Simulation summary

Rb2KScAs2O6 (No. 164) by DFT (r2SCAN) → energy of formation -2.1 eV/atom
Co2GeO4 (Fd-3m) by r2SCAN+U+rVV10 → volume 10 Å³/atom
LiLaSb2 (P4/nmm) by DFT (PBE) → net moment 0.0 μB/atom
W7Os3B2C6 (No. 187) by DFT (r2SCAN) → volume 11 Å³/atom
rubidium potassium lead sulfide (RbKPb2S3) (No. 2) by r2SCAN+rVV10 → bulk modulus 20 GPa
intermetallic Y2RhPt5 (No. 98) by DFT (PBE) → computed band gap 0.0 eV
Li2Fe2OSe3 (No. 7) by DFT (r2SCAN) → computed band gap 1.2 eV
Zn(SCN)2 (No. 82) by hybrid DFT (HSE06) → computed band gap 5.3 eV
PbBiTe2Br (Pnma) by hybrid DFT (HSE06) → computed band gap 1.1 eV
AlHTe (R-3) by DFT (r2SCAN) → density 3.39 g/cm³, energy above competing phases 52 meV/atom, cohesive energy 3.02 eV/atom
Sc3NiAl3B2 (P-62m) by DFT (r2SCAN) → volume 14 Å³/atom
Fe2WO6 (Pbcn) by r2SCAN+rVV10 → computed least direct gap 1.26 eV
NaFe(SO4)2 (C2/m) by r2SCAN+U → energy of formation -1.8 eV/atom
vanadium boride (V3B4) (No. 71) by DFT (r2SCAN) → net moment 0.0 μB/atom
Ra2MgTeO6 (No. 186) by DFT (r2SCAN) → net moment 0.0 μB/atom
La3S3Cl (R3c) by DFT (r2SCAN) → net moment 0.0 μB/atom
CsCl-type rubidium bromide by HSEsol → volume 34 Å³/atom; vs lab value: RbBr (Fm-3m): volume = 40.65 Å³/atom (diffraction)
KHgBO3 (P21/m) by DFT (r2SCAN) → energy of formation -1.7 eV/atom
cobalt(III) fluoride (No. 2) by r2SCAN+U → density 3.20 g/cm³, energy above competing phases 27 meV/atom; vs lab value: CoF3 (hexagonal, R-3c): density = 3.88 g/cm³
RhVO4 (Pmmn) by HSE06 with spin-orbit coupling → computed band gap 1.0 eV
BrClO4 (No. 4) by HSE06+D3 → volume 18 Å³/atom
NeBe3AlF9 (No. 155) by DFT (r2SCAN) → volume 14 Å³/atom
intermetallic Ti4Nb3Ga (No. 229) by DFT (PBE) → density 6.59 g/cm³, energy above competing phases 90 meV/atom, cohesive energy 5.66 eV/atom, states at Fermi level 1.86 per eV per atom
intermetallic Y2ScIn3 (No. 123) by DFT (PBE) → volume 25 Å³/atom
CsSiIO6 (P312) by r2SCAN+rVV10 → shear modulus 35 GPa, Young's modulus 91 GPa
intermetallic CrMn (No. 123) by DFT (r2SCAN) → shear modulus 80.4 GPa, Young's modulus 187 GPa
potassium silver palladium fluoride (KAgPdF6) (No. 82) by r2SCAN+rVV10 → density 4.23 g/cm³, cohesive energy 3.42 eV/atom
calcium bismuth aluminum oxide (CaBi2Al2O7) (No. 155) by hybrid DFT (HSE06) → computed least direct gap 4.62 eV
BiOI (R-3m) by DFT (r2SCAN) → electronic permittivity by r2SCAN 6.98
HoMgCu2Zn2 (P-4m2) by the learned potential PET-OMat, at its own relaxed structure and not DFT's → volume, as a learned potential alone relaxes it 16.62 Å³ per atom, formation energy, as a learned potential alone relaxes it -0.259 eV per atom, energy above rivals, as a learned potential alone relaxes it 25 meV per atom
intermetallic FeBe5 (No. 216) by DFT (r2SCAN) → energy of formation 0.0 eV/atom
Cs2PdBr6 (P-3m1) by optB86b-vdW → density 4.76 g/cm³, energy above competing phases 48 meV/atom